{"compound": "LaZnAl", "space_group": "Imm2, #44", "system": "neutral La vacancy (site 2 of 2), simulation box of 24 atoms", "method": "DFT (PBEsol)", "remark": "doubtful: the average over energy may be far from the value at the Fermi level itself, and can even change the other way", "density of states within about 0.4 eV of the Fermi energy [states/eV per atom]": 0.590}
{"compound": "W2C", "space_group": "Pbcn", "system": "Mo substituting for W, 1 in 16", "method": "DFT (PBEsol)", "energy of substitution [eV]": -0.21}
{"compound": "Zn4SSe3", "space_group": "Cm", "system": "(010) surface, 7.9 Å film", "method": "r2SCAN meta-GGA", "calculated band gap [eV]": 2.56}
{"compound": "Zr₂CoGe", "space_group": "P2₁/m, #11", "system": "(001) face, t_film = 20.6 Å", "method": "DFT (PBEsol)", "density of states within about 0.2 eV of the Fermi energy [states/eV per atom]": 0.941}
{"compound": "zinc-blende cadmium sulfide", "system": "As dopant on a S site, 1 of 16 replaced", "method": "PET-OMAD-S+D3(BJ) (machine-learned potential)", "energy of substitution [eV]": 2.46}
{"compound": "IrRuO₄", "space_group": "P2₁/c, #14", "method": "DFT-LDA", "density of states within about 0.4 eV of the Fermi energy [states/eV per atom]": 0.567}
{"compound": "Rb2ZrCl2I4", "space_group": "C2/m", "method": "DFT (PBEsol)", "E_form [eV per atom]": -1.60}
{"compound": "TaNb₁₄Rh", "space_group": "P4/mmm, #123", "system": "neutral Nb vacancy (site 1 of 5), simulation box of 32 atoms", "method": "r2SCAN meta-GGA", "avg. 1NN radial relaxation around the defect (+ outward, − inward) [Å]": -0.131, "maximum host-atom displacement [Å]": 0.131}
{"compound": "La3Ag2Zn", "space_group": "P4/mmm", "system": "(110) surface, 10.6 Å film", "method": "HSE06 hybrid DFT", "WF [eV]": 2.89}
{"compound": "Au₂Zn₂Al", "space_group": "P2/c, #13", "method": "r2SCAN meta-GGA", "lattice parameter along the a axis [Å]": 4.358, "unit cell dimension b [Å]": 9.018, "cell length c [Å]": 6.135}
{"compound": "Th₂S₂SeH₂", "system": "atomically thin sheet", "method": "PBEsol+SOC", "E_vac − E_CBM [eV]": 4.53}
{"compound": "titanium digermanide", "space_group": "P2₁/m, #11", "method": "r2SCAN meta-GGA", "cell volume per atom [Å3/atom]": 16.1, "measured": "TiGe2 (Fddd): volume 15.97 Å³/atom (diffraction)"}
{"compound": "Ba₄Cu₈Te₅Se₃", "space_group": "Pm, #6", "method": "r2SCAN meta-GGA", "remark": "doubtful: it includes the strain energy of another functional's geometry", "E_form [eV per atom]": -0.93}
{"compound": "ZrRuNiIn", "space_group": "F4̄3m, #216", "system": "Hf dopant on a Zr site, 1 of 8 replaced", "method": "HSE06 hybrid DFT", "energy of substitution [eV]": -0.03}
{"compound": "SnSb2Te4", "space_group": "R-3m", "system": "Nb substituting for Sb, 1 in 8", "method": "MACE-MPA-0 (machine-learned potential)", "remark": "doubtful: it includes the strain energy of another functional's geometry", "energy of substitution [eV]": 0.19}
{"compound": "wolframite-type MgMoO4", "space_group": "P2/c", "system": "Cr substituting for Mo, 1 in 4", "method": "HSE06 hybrid DFT", "calculated largest energy gap near the Fermi level [eV]": 3.054, "calculated gap between the highest occupied and lowest unoccupied levels [eV]": 3.054, "measured": "undoped MgMoO4 (C2/m): band gap 4.97 eV (single crystal, optical absorption edge)"}
{"compound": "Sc₅Sb₄Se", "space_group": "Immm, #71", "system": "neutral Sb self-interstitial, 30-site supercell, all Δμ = 0 relative to the elemental phases", "method": "HSE06 hybrid DFT", "remark": "doubtful: it includes the strain energy of another functional's geometry", "energy of formation [eV]": 3.06}
{"compound": "SrZnOTe", "space_group": "Cmc2₁, #36", "system": "(100) face, t_film = 10.6 Å", "method": "HSE06 hybrid DFT", "calculated band gap [eV]": 2.93}
{"compound": "Ca2Ir2InSn3", "space_group": "Cm", "method": "r2SCAN meta-GGA", "density of states within about 0.2 eV of the Fermi energy [states/eV per atom]": 0.368}
{"compound": "LaFeF₆", "space_group": "Fm3̄m, #225", "system": "(001) face, t_film = 12.8 Å", "method": "HSE06 hybrid DFT", "largest atomic spin magnetic moment [μB]": 4.285}
{"compound": "Pt2Al", "space_group": "Pnma", "method": "DFT (PBEsol)", "E_form [eV per atom]": -0.86, "measured": "Pt2Al (Pmma): formation enthalpy -264 kJ/mol (quoted from the de Boer 1988 and Pretorius 1991 compilations)"}
{"compound": "BaAuSn", "space_group": "Imm2", "system": "(100) surface, 7.4 Å film", "method": "DFT (PBEsol)", "calculated band gap [eV]": 0.00}
{"compound": "Mg₅Al₉", "space_group": "R3̄m, #166", "system": "neutral Mg self-interstitial, 56-atom supercell, Mg-rich conditions", "method": "DFT (PBEsol)", "energy of formation [eV]": 0.63}
{"compound": "Ba₄SbTe₂Br", "space_group": "I4/mmm, #139", "method": "HSE06 hybrid DFT", "calculated minimum direct band gap [eV]": 1.257, "hole conductivity effective mass (directional harmonic mean) [m0]": 0.414}